DFT results

At the DFT (r2SCAN) level, Li5Nb6O18 [P1] shows a volume of 11.0 Å³/atom. At the DFT (r2SCAN) level, InZn3Y4 [Im-3m, no. 229] shows a volume of 23.8 Å³/atom. At the DFT (r2SCAN) level, NaGeTaO5 [C2/c, no. 15] shows a volume of 12.8 Å³/atom. Measurements on it find a volume of 12.75 Å³/atom (diffraction). At the DFT (r2SCAN) level, Nb2Mo [I4/mmm] (no spin) shows a volume of 17.1 Å³/atom. According to r2SCAN+rVV10, Bi3Sr6O [Cmc21, no. 36] has a volume of 39.1 Å³/atom. According to rev-vdW-DF2, Be3As2 (beryllium arsenide) [Ia-3, no. 206] (spin-unpolarized) has a volume of 14.8 Å³/atom. According to r2SCAN+rVV10, NbS2Br2 [C2/m, no. 12] has a volume of 24.4 Å³/atom. According to r2SCANh, Zn15HgO16 [Cm, no. 8] has a volume of 12.0 Å³/atom. According to DFT (r2SCAN), tohdite (Al5O8H) has a volume of 8.4 Å³/atom. According to r2SCAN+rVV10, monoclinic terbium niobate has a volume of 12.3 Å³/atom. In the lab, it shows a volume of 12.99 Å³/atom (296 K, diffraction). According to DFT (r2SCAN), Cd2Ag3Ba [P6/mmm, no. 191] has a volume of 24.1 Å³/atom. At the DFT (r2SCAN) level, Hf2CP [P63/mmc, no. 194] shows a volume of 15.2 Å³/atom.